Simulation summary

r2SCAN+D4 run on Al3BN4 (space group P-43m), +1% biaxial strain in the (110) plane, other dimensions held finished: static dielectric constant ε_0 = 10.0
PBEsol run on RbLiGeF6 (space group P312), +1.2% shear strain between [0001] and [1-100] finished: static dielectric constant ε_0 = 5.2
PBEsol run on CaZnAsF (space group P4/nmm) (remark: doubtful) finished: static dielectric constant ε_0 = 21.2
r2SCAN run on tetragonal ordered Cs₁.₅Rb₀.₅Te (space group P4̄m2) finished: static dielectric constant ε_0 = 5.9
PBEsol run on orthorhombic carbon dioxide (space group Ibam) finished: static dielectric constant ε_0 = 8.8; vs experiment: CO2 (Pa-3): static permittivity 2.12 (polycrystal, 96% dense, time-domain reflectometry)
r2SCAN run on rhombohedral CsICl₆ (space group R3̄m) finished: static dielectric constant ε_0 = 8.2
PBEsol run on monoclinic ZnCdBeS₃ (space group Cm) finished: static dielectric constant ε_0 = 9.1
PBEsol run on rhombohedral LuLiS₂ (space group R3̄m) finished: static dielectric constant ε_0 = 17.5
PBEsol run on tetragonal Li₂KSbSe₄ (space group I4̄2m) (remark: doubtful) finished: static dielectric constant ε_0 = 9.0
r2SCAN run on tetragonal ordered Mg₀.₂₅Cd₀.₂₅Zn₀.₅Se (space group I4̄2m) finished: static dielectric constant ε_0 = 8.9
r2SCAN run on scheelite lutetium orthoniobate, biaxially strained by -0.5% in the (001) plane finished: static dielectric constant ε_0 = 20.7; vs experiment: unstrained LuNbO4 (C2/c): static permittivity 17.4 (ceramic, microwave frequency (GHz))
r2SCAN+D3(BJ)-ATM run on orthorhombic MgSrSe₄ (space group I222) finished: static dielectric constant ε_0 = 11.6
r2SCAN run on BeZn3S2Se2 (space group Cmm2), +0.5% biaxial strain in the (001) plane finished: static dielectric constant ε_0 = 8.8
PBEsol run on tetragonal ordered ZnSn₀.₅Ge₀.₅N₂ (space group I4̄) (remark: doubtful) finished: static dielectric constant ε_0 = 12.4
r2SCAN run on Cs2ScInI4Br2 (space group P-1) finished: static dielectric constant ε_0 = 13.3
PBEsol run on tetragonal BiBa₂K₂Sb (space group P4̄m2), biaxially strained by -2.25% in the (100) plane (remark: doubtful) finished: static dielectric constant ε_0 = 9.8
PBEsol run on monoclinic aluminum orthoniobate (space group P2/c), biaxially strained by -2% in the (100) plane finished: static dielectric constant ε_0 = 21.4; vs experiment: unstrained AlNbO4 (C2/m): static permittivity 12 (ceramic, microwave frequency)
PBEsol run on ZnGa2Se3S (space group Cm) (remark: doubtful) finished: static dielectric constant ε_0 = 10.8
r2SCAN run on K2NiF4-type Rb2ZnF4 (space group I4/mmm) finished: static dielectric constant ε_0 = 6.6
r2SCAN run on monoclinic aluminium orthovanadate (space group C2/m) finished: static dielectric constant ε_0 = 10.0
PBEsol run on monoclinic ordered Cs₁.₅Rb₀.₅LiP (space group Pm), +1.5% uniaxial deformation along [100] (remark: doubtful) finished: static dielectric constant ε_0 = 15.0
r2SCAN run on thortveitite (scandium pyrosilicate), +1% uniaxial deformation along [001] finished: static dielectric constant ε_0 = 9.8
r2SCAN run on tetragonal TaHfScO₆ (space group P4₂nm), +4.5% uniaxial deformation along [100] finished: static dielectric constant ε_0 = 32.7
PBEsol run on ZnCu2SiS4 (space group Pmn21) finished: static dielectric constant ε_0 = 9.7
PBEsol run on AuAs3O8 (space group C2/m) (remark: doubtful) finished: static dielectric constant ε_0 = 8.3
PBEsol run on monoclinic barium metaniobate (space group C2/m) finished: static dielectric constant ε_0 = 17.2; vs experiment: BaNb2O6 (orthorhombic): static permittivity 30 (ceramic, at microwave frequency)
PBEsol run on tetragonal ordered Ba₀.₅Sr₀.₅CuSF (space group P4mm), sheared by +3.6% between the [110] and [001] axes finished: static dielectric constant ε_0 = 13.5
r2SCAN+D4 run on tetragonal Cs₂SeI₄ (space group I4/mmm), biaxially strained by -1.5% in the (001) plane finished: static dielectric constant ε_0 = 6.9
r2SCAN run on tetragonal KBrF (space group I4/mmm) finished: static dielectric constant ε_0 = 7.6
PBEsol run on Cu2GaBTe4 (space group I-4), -1% uniaxial strain along [100] (remark: doubtful) finished: static dielectric constant ε_0 = 14.4
PBEsol run on orthorhombic bismuth orthophosphate (space group Cmcm) finished: static dielectric constant ε_0 = 41.2
PBEsol run on tetragonal ordered AlP₀.₄As₀.₆ (space group I4̄m2), biaxially strained by +1% in the (110) plane finished: static dielectric constant ε_0 = 11.2